Experiment gives PtGe (Pnma) a formation enthalpy of -90.79 kJ/mol (direct synthesis calorimetry). When orthorhombic platinum monogermanide is calculated with r2SCAN, the formation energy is -0.5 eV/atom.
When TiPtGa (P63/mmc) is calculated with PBEsol, the formation energy is -0.9 eV/atom.
We ran r²SCAN+rVV10 on AgTe3 (Im-3m) and found that its formation energy is 0.0 eV/atom.
We ran r2SCAN on hexagonal La₃O (P6₃/mcm) and found that its formation energy is -1.4 eV/atom.
We ran r2SCAN on rhombohedral Co₄Si₃B (R3) and found that its formation energy is -0.3 eV/atom.
We ran r2SCAN on SrCa3O4 (Cmmm) and found that its formation energy is -3.1 eV/atom.
When hexagonal YNi₄Zn (P-6m2) is calculated with r2SCAN, the formation energy is -0.3 eV/atom.
We ran HSEsol on chalcopyrite magnesium silicon phosphide (I-42d) and found that its formation energy is -0.5 eV/atom.